Compound & Symmetry & System & Functional & Remark & Volume [Å^3/atom] & experiment \\
\hline
B$_{2}$NP & P$\bar{4}$m2 & - & MACE-MPA-0 (machine-learned potential) & doubtful: it relaxed to a cell whose proportions differ from the given one's by over 8% & 9 & - \\
Pb$_{3}$GeO$_{5}$ & I4/mcm & - & SevenNet-l3i5 (machine-learned potential) & - & 16 & Pb3GeO5 (P21): volume 16.69 Å³/atom (diffraction) \\
ordered In$_{0.2}$Ga$_{0.8}$P & R3m & - & DFT (PBEsol) & - & 21 & - \\
orthorhombic InLiS$_{2}$ & - & - & DFT (PBEsol) & - & 22 & volume 22.43 Å³/atom (diffraction) \\
VNiTa$_{2}$Si$_{2}$ (vanadium nickel tantalum silicide) & Amm2 & 6 GPa & PET-OMat-S (machine-learned potential) & - & 14 & - \\
Cu3Au-type InPt$_{3}$ & - & biaxially strained by +1.6% in the (111) plane & DFT-LDA & - & 16 & unstrained InPt3 (Pm-3m): volume 15.86 Å³/atom (diffraction) \\
ordered Si$_{0.5}$Ge$_{0.125}$Sn$_{0.375}$ & Cmm2 & biaxially strained by -0.8% in the (001) plane & r2SCAN meta-GGA & - & 25 & - \\
intermetallic TaWGa$_{6}$ & C2/m & - & DFT (PBE) & - & 16 & - \\
TiSiC2 & R3m & - & DFT (PBE) & - & 12 & - \\
intermetallic RhPd$_{2}$Ni & Pmm2 & - & PET-OMat-S (machine-learned potential) & - & 14 & - \\
tetragonal FeSi$_{2}$ & - & -0.75% uniaxial deformation along [100] & PET-OMat-S (machine-learned potential) & - & 12 & unstrained FeSi2 (P4/mmm): volume 12.88 Å³/atom (diffraction) \\
cubic CoCaO$_{3}$ & - & 4 GPa & DFT (PBEsol) & - & 10 & - \\
Ni2Cu3 & C2/m & -3% uniaxial strain along [100] & MACE-MPA-0 (machine-learned potential) & - & 11 & - \\
ordered Sn$_{0.25}$Ge$_{0.75}$ & I$\bar{4}$2d & - & GFN1-xTB (tight binding) & - & 26 & - \\
8H-SiC & - & -4.5% uniaxial deformation along [0001] & EDIP (force field) & - & 10 & unstrained SiC (8-layer polytype, P63mc): volume 10.34 Å³/atom (diffraction) \\
Sr2HfZrO6 & Fm-3m & - & DFT (PBEsol) & - & 14 & - \\
Ti2CN & R-3m & - & DFT-LDA & - & 9 & - \\
SnGe2SeTe2 & P-3m1 & - & DFT (PBEsol) & - & 26 & - \\
Cs$_{6}$OCl$_{4}$ & R$\bar{3}$c & - & DFT (PBE) & - & 41 & volume 38.18 Å³/atom (diffraction) \\
intermetallic IrCoAl$_{2}$ & P2$_{1}$ & - & DFT (PBEsol) & - & 13 & - \\
ordered PtGe$_{0.125}$Si$_{0.875}$ & Pm & - & MACE-MPA-0 (machine-learned potential) & - & 15 & - \\
YSc$_{2}$N$_{3}$ (yttrium scandium nitride) & P4/mmm & biaxially strained by +1.5% in the (100) plane & DFT-LDA & - & 12 & - \\
Sn$_{2}$WMoS$_{8}$ (tin tungsten molybdenum sulfide) & Pmm2 & biaxially strained by -3% in the (100) plane & rVV10 & - & 21 & - \\
ordered Na$_{0.5}$Li$_{0.5}$S & P6$_{3}$/mmc & - & DFT-LDA & - & 18 & - \\
Ga$_{2}$CO & P3m1 & - & DFT (PBE) & - & 13 & - \\
face-centered cubic Cu & - & - & WC & - & 11 & volume 11.79 Å³/atom (293 K, diffraction) \\
Heusler SnCuRh$_{2}$ & - & biaxially strained by +2.4% in the (001) plane & MACE-MPA-0 (machine-learned potential) & - & 15 & unstrained SnCuRh2 (Fm-3m): volume 14.51 Å³/atom (diffraction) \\
LiMnAu2 & Fm-3m & at 2 GPa & LAK & - & 17 & - \\
Cu4MgPb & P-6m2 & at 10 GPa & DFT (PBEsol) & - & 14 & - \\
NiPO3 & R3m, No. 160 & - & DFT (PBEsol) & - & 11 & - \\
rutile NbO$_{2}$ & - & - & BLYP & - & 12 & NbO2 (I41/a): volume 11.69 Å³/atom (diffraction) \\
Li3Ag & Fm-3m & - & DFT (PBEsol) & - & 16 & - \\